{"compound": "PbMoF6", "space_group": "R-3", "method": "LDA+U+SOC", "magnetic moment [Bohr magnetons per atom]": 0.2}
{"compound": "GaAl3P3Sb", "space_group": "Pmm2", "method": "DD-r2SCANH", "calculated bandgap energy [eV]": 1.6}
{"compound": "ZrV3C2N2", "space_group": "Pmmm", "method": "TM", "density of states within about 0.2 eV of the Fermi energy [states/eV per atom]": 0.586}
{"compound": "orthorhombic Ga1 Mn1", "space_group": "Cmcm, #63", "system": "+3.6% shear strain between [100] and [010]", "method": "HISS", "density of states within about 0.2 eV of the Fermi energy [states/eV per atom]": 0.389, "near-E_F spin polarization [%]": -40.54, "maximum atom-resolved spin moment [Bohr magnetons]": 4.326, "strain energy [meV per atom]": 1.402, "shear stress σ_s [GPa]": 0.687}
{"compound": "Al4NAs3", "space_group": "Amm2", "method": "mBEEF", "remark": "doubtful: the average over energy may be far from the value at the Fermi level itself, and can even change the other way", "density of states within about 0.2 eV of the Fermi energy [states/eV per atom]": 0.057}
{"compound": "rhombohedral K1 Nb1 O6 Sc2", "space_group": "R3, #146", "system": "on the lattice of KLu2NbO6", "method": "HSE", "calculated bandgap energy [eV]": 5.0}
{"compound": "trigonal C4 Hf1 Sn2 Ti1", "space_group": "P3m1, #156", "method": "LDA", "atomic volume [A^3/atom]": 15}
{"compound": "Ba2Zn2SiSn", "space_group": "P-6m2", "method": "PET-MAD-S 1.6 (machine-learned potential)", "C44 [GPa]": 26.91, "Poisson's ratio (Voigt–Reuss–Hill average)": 0.240, "longitudinal wave velocity of the polycrystalline aggregate [km s⁻¹]": 3.958, "polycrystalline shear wave velocity [km s⁻¹]": 2.315, "θ_D^el [K]": 247.9}
{"compound": "orthorhombic Ag2 Au1 In1", "space_group": "Pmmm, #47", "method": "LDA", "wavenumber of the lowest-lying optical phonon at the Brillouin zone centre (negative if imaginary) [1/cm]": 86.65}
{"compound": "SrRuIrO6", "space_group": "P312", "method": "SevenNet-l3i5 (machine-learned potential)", "C44 [GPa]": 26.02, "Poisson's ratio (Voigt–Reuss–Hill average)": 0.341, "longitudinal wave velocity of the polycrystalline aggregate [km s⁻¹]": 4.457, "polycrystalline shear wave velocity [km s⁻¹]": 2.191, "θ_D^el [K]": 301.7}
{"compound": "tetragonal Ca1 Pb1 Te2", "space_group": "P4/mmm, #123", "method": "LDA", "hole eff. mass (directional harmonic avg.) [mₑ]": 0.106, "G_H [GPa]": 26.30, "E_VRH [GPa]": 66.90, "C11 [GPa]": 84.16, "C12 [GPa]": 51.21}
{"compound": "HfGa2", "space_group": "Cmcm", "method": "GGA-PBEsol", "atomic volume [A^3/atom]": 17, "experimental value": "HfGa2 (I41/amd): volume = 17.36 Å³/atom (diffraction)"}
{"compound": "Cu4SiP", "space_group": "R-3m", "method": "r2SCAN+SOC", "density of states within about 0.2 eV of the Fermi energy [states/eV per atom]": 0.369}
{"compound": "WSe3", "space_group": "Pm-3m", "system": "+1.6% biaxial strain in the (001) plane", "method": "GFN1-xTB (tight binding)", "calculated bandgap energy [eV]": 0.0}
{"compound": "ZrVPb", "space_group": "I4/mmm", "system": "on the lattice of ZrVSb", "method": "PET-MAD-S 1.6 (machine-learned potential)", "remark": "without LO-TO splitting", "highest optical phonon frequency at Γ [1/cm]": 277}
{"compound": "hexagonal Cl1 F2 K1", "space_group": "P6₃/mmc, #194", "method": "PET-MAD-S 1.6 (machine-learned potential)", "wavenumber of the lowest-lying optical phonon at the Brillouin zone centre (negative if imaginary) [1/cm]": -30.08}
{"compound": "Pb3ZnSSe3", "space_group": "Amm2", "method": "r²SCAN", "atomic volume [A^3/atom]": 28}
{"compound": "wurtzite-kesterite Ag₂ZnSiS₄", "system": "-2% uniaxial strain along [001]", "method": "r2SCAN+D3(BJ)", "calculated bandgap energy [eV]": 2.3, "experimental value": "unstrained Ag2ZnSiS4 (Pc): optical gap = 3.28 eV"}
{"compound": "rhombohedral Cd1 O1 Sc2", "space_group": "R3m, #160", "method": "r²SCAN", "atomic volume [A^3/atom]": 17}
{"compound": "orthorhombic Au1 Pt1 Sr2", "space_group": "Amm2, #38", "method": "r²SCAN", "wavenumber of the lowest-lying optical phonon at the Brillouin zone centre (negative if imaginary) [1/cm]": 63.24}
{"compound": "TiSnPtSe6", "space_group": "P3m1", "system": "+2.4% biaxial strain in the (0001) plane", "method": "r2SCAN+D3(BJ)", "remark": "without LO-TO splitting", "highest optical phonon frequency at Γ [1/cm]": 262}
{"compound": "trigonal Mo3 N4 V1", "space_group": "P3̄m1, #164", "method": "GGA-PBEsol", "C33 [GPa]": 803.7, "C44 [GPa]": 246.3, "Poisson's ratio (Voigt–Reuss–Hill average)": 0.237, "longitudinal wave velocity of the polycrystalline aggregate [km s⁻¹]": 8.949, "polycrystalline shear wave velocity [km s⁻¹]": 5.253, "θ_D^el [K]": 819.0}
{"compound": "orthorhombic Hf1 O3 Zn1", "space_group": "Amm2, #38", "method": "PBE0+SOC", "atomic volume [A^3/atom]": 17}
{"compound": "orthorhombic Hf4 In1 Mg1 Nb4", "space_group": "Cmmm, #65", "method": "PET-OMat-S (machine-learned potential)", "wavenumber of the lowest-lying optical phonon at the Brillouin zone centre (negative if imaginary) [1/cm]": 73.68}
{"compound": "orthorhombic Ag1 Ga1 Sc1", "space_group": "Imm2, #44", "method": "r²SCAN", "room-temperature resistivity [uOhm cm]": 23}
{"compound": "triclinic Ba1 Cu1 O4", "space_group": "P1̄, #2", "method": "HSE", "calculated bandgap energy [eV]": 2.3}
{"compound": "ScIn2AlN4", "space_group": "Cmmm", "method": "PET-MAD-S 1.6 (machine-learned potential)", "atomic volume [A^3/atom]": 11}
{"compound": "monoclinic Ag4 Br2 Cl3 I3", "space_group": "Cm, #8", "method": "rVV10", "K_0 [GPa]": 22}
{"compound": "tetragonal Cu2 Ga1 Se4 Y1", "space_group": "I4̄2m, #121", "system": "on the lattice of Cu2InGaSe4", "method": "HSEsol", "calculated E_g^dir [eV]": 2.219}
{"compound": "hexagonal Al1 Pt2 Sc1", "space_group": "P6₃/mmc, #194", "method": "TM", "heat of formation [eV atom⁻¹]": -1.1}
{"compound": "orthorhombic Ca1 O6 Pb1 Ti2", "space_group": "Pmm2, #25", "method": "MACE-MPA-0 (machine-learned potential)", "remark": "without LO-TO splitting", "highest optical phonon frequency at Γ [1/cm]": 772}
{"compound": "LaYGaSi", "space_group": "F-43m", "method": "r²SCAN", "density of states within about 0.2 eV of the Fermi energy [states/eV per atom]": 0.584, "Fermi velocity averaged over the Fermi surface [10⁵ m/s]": 4.840, "isotropically averaged Drude plasma energy [eV]": 4.410, "direction-averaged ρλ [10⁻¹⁶ Ω m²]": 16.19}